DFT results

## orthorhombic CuGeO3 (Pmma), As substituting for O (3-fold site), 1 in 18
r2SCAN+D3(BJ) results
remark: not the ground state
cell length a: 8.676 Å
cell parameter along the b axis: 2.962 Å
unit-cell edge length c: 4.929 Å
average nearest-neighbor distance at the 3-coordinate dopant site: 2.298 Å
volume change per atom: 7.702 %

## Li2LaAlO4 (I-42m), Cd substituting for Li, 1 in 8
r2SCAN results
cell length a: 5.234 Å
unit-cell edge length c: 6.860 Å
average nearest-neighbor distance at the 4-coordinate dopant site: 2.314 Å
volume change per atom: 4.524 %

## Ti2Pd2InSb (Fdd2), Sn substituting for In, 1 in 4
r2SCAN results
cell length a: 8.715 Å
cell parameter along the b axis: 8.720 Å
unit-cell edge length c: 12.40 Å
average nearest-neighbor distance at the 10-coordinate dopant site: 2.923 Å
volume change per atom: 0.064 %

## LiLa₂MoO₆ (#14), S on the O site (S_O) (site 2 of 3), 1 in every 24 substituted
HSE06 results
cell length a: 5.634 Å
cell parameter along the b axis: 5.989 Å
unit-cell edge length c: 9.696 Å
average nearest-neighbor distance at the 2-coordinate dopant site: 2.383 Å
volume change per atom: 5.220 %

## In8PAs7 (Amm2)
r2SCAN results
cell length a: 4.304 Å
cell parameter along the b axis: 17.21 Å
unit-cell edge length c: 12.15 Å

## Cs₃NbPo₄ (#217)
r2SCAN results
cell length a: 9.385 Å
crystal density: 5.334 g cm⁻³
average nearest-neighbor distance: 3.133 Å
Nb–neighbour distance averaged over the 4 closest atoms: 2.714 Å

## Cd₃SbBr₃ (#6), Li on the Cd site (Li_Cd) (site 1 of 3), 1 in every 12 substituted
r2SCAN results
cell length a: 7.594 Å
cell parameter along the b axis: 4.389 Å
unit-cell edge length c: 7.849 Å
average nearest-neighbor distance at the 4-coordinate dopant site: 2.647 Å
volume change per atom: -0.793 %

## TaW₃S₂Se₆ (#187), Sb on the Se site (Sb_Se) (site 2 of 3), dopant: Sb, 4.17%
r2SCAN+D3(BJ) results
cell length a: 3.310 Å
unit-cell edge length c: 25.75 Å
average nearest-neighbor distance at the 3-coordinate dopant site: 2.746 Å
volume change per atom: 0.584 %

## MnPt₃Ni₈ (#10)
r2SCAN results
cell length a: 5.154 Å
cell parameter along the b axis: 3.646 Å
unit-cell edge length c: 8.161 Å

## Ta₃Sn (#223)
r2SCAN results
cell length a: 5.294 Å
observed: a = 5.28 Å (A15, high state of order)

## YbBi₂O₄I (#123)
r2SCAN results
cell length a: 3.890 Å
unit-cell edge length c: 9.718 Å
observed: a = 3.875, c = 9.548 Å (diffraction)

## MgPb₇Se₈ (#2)
r2SCAN results
cell length a: 4.304 Å
cell parameter along the b axis: 7.507 Å
unit-cell edge length c: 14.28 Å